We ran DFT-HSE06 on hydrogen chloride (HCl) (space group P6_3mc) and found that its calculated bandgap is 6.99 eV.

When RbCdSbBr3Cl3 (space group P1) (-1.6% uniaxial strain along [100]) is calculated with DFT-HSE06, the calculated bandgap is 3.94 eV.

We ran optB88-vdW on La2Y2O4TeSe (space group Amm2) (+1% biaxial strain in the (001) plane) and found that its calculated bandgap is 2.09 eV.

When Ba2CuS3 (space group Immm) is calculated with DFT-HSE06, the calculated bandgap is 0.00 eV.

We ran DFT-HSE06 on Na2CaGeCl6 (space group R3) (at 1 GPa) and found that its calculated bandgap is 5.06 eV.

When Ti2SiC (space group R3m) is calculated with DFT-HSE06, the calculated bandgap is 0.00 eV.

When Sc5InN6 (space group Pmmm) is calculated with WC, the calculated bandgap is 0.39 eV.

We ran B3PW91 on CaF2 (space group Fm-3m) (started as Immm) and found that its calculated bandgap is 9.72 eV. As measured, it has a band gap of 11.8 eV.

When Ga2AlN3 (space group P3m1) (+2% uniaxial strain along [0001]) is calculated with DD-r2SCANH, the calculated bandgap is 3.94 eV. Experimentally, Ga2AlN3 (alloy, P63mc) has a band gap of 4.09 eV (film, photoluminescence peak).

When NaTlI2 (space group R3m) is calculated with DFT-HSE06, the calculated bandgap is 3.27 eV.

We ran evGW0@PBEsol on RhAsS (space group P213) and found that its calculated bandgap is 1.87 eV. When RhAsS (phase not stated) is measured, the band gap is 1.2 eV.

When Al3NAs2 (space group I-4m2) (at 4 GPa) is calculated with DFT-HSE06, the calculated bandgap is 1.09 eV.

We ran DFT-HSE06 on LuGa2Ge2 (space group I4/mmm) (on the lattice of LaGa2Ge2) and found that its calculated bandgap is 0.00 eV.

When FeNi7 (space group Fm-3m) is calculated with DFT-HSE06 (remark: doubtful: the cell isn't fully relaxed), the calculated bandgap is 0.00 eV.

We ran HSEsol on ordered SnSe1.5Te0.5 (space group P3m1) and found that its calculated bandgap is 0.00 eV.

When In2Al3N5 (space group R3m) (at 10 GPa) is calculated with DFT-PBEsol, the calculated bandgap is 1.06 eV.

When Ga2NAs (space group Pmc21) is calculated with GAM, the calculated bandgap is 0.00 eV.

When B8 magnesium telluride (+4.5% shear strain between [1-100] and [11-20]) is calculated with r2SCAN+D3(BJ)-ATM, the calculated bandgap is 1.40 eV. Experiment gives unstrained MgTe (zincblende, F-43m) a band gap of 3.4 eV (direct, low temperature).

We ran r2SCAN+D3(BJ) on CaMnAs (space group P4/nmm) and found that its calculated bandgap is 0.00 eV.

When Ru3Pt (space group Pm-3m) is calculated with DFT-r2SCAN, the calculated bandgap is 0.00 eV.

We ran HISS+SOC on RhCuAl6 (space group P4/mmm) and found that its calculated bandgap is 0.00 eV.

We ran DFT-HSE06 on Ga3B2As5 (space group I-4m2) and found that its calculated bandgap is 0.97 eV.

We ran HSE12s on BaMgB2O5 (space group C2) (+0.5% biaxial strain in the (100) plane) and found that its calculated bandgap is 6.43 eV.

When AgCd2InS4 (space group I-42m) (at 6 GPa) is calculated with DFT (LDA), the calculated bandgap is 0.63 eV.

When FrIBrCl (space group R3m) is calculated with HSEsol, the calculated bandgap is 3.01 eV.

We ran DFT-PBEsol on barium gallate (BaGa2O4) (space group P2_1) (on the lattice of SrGa2O4) and found that its calculated bandgap is 3.36 eV.

We ran DFT-HSE06 on MgHg3Te4 (space group R3m) and found that its calculated bandgap is 0.39 eV.

We ran HISS+SOC on K2HgSiS4 (space group I-42m) and found that its calculated bandgap is 2.57 eV.

We ran DFT-HSE06 on Sr6Bi3IBr2 (space group C2/m) and found that its calculated bandgap is 1.30 eV.

We ran TASK on barium tritelluride (BaTe3) (space group P-42_1m) (remark: doubtful: the result may owe much to the strain of another method's geometry) and found that its calculated bandgap is 1.21 eV.

When Cd2ZnSeTe2 (space group I-4m2) (on the lattice of Hg2ZnSeTe2) is calculated with HISS, the calculated bandgap is 1.85 eV.

When stannite Cu2HgSiTe4 (space group I-42m) is calculated with DFT-HSE06, the calculated bandgap is 0.84 eV.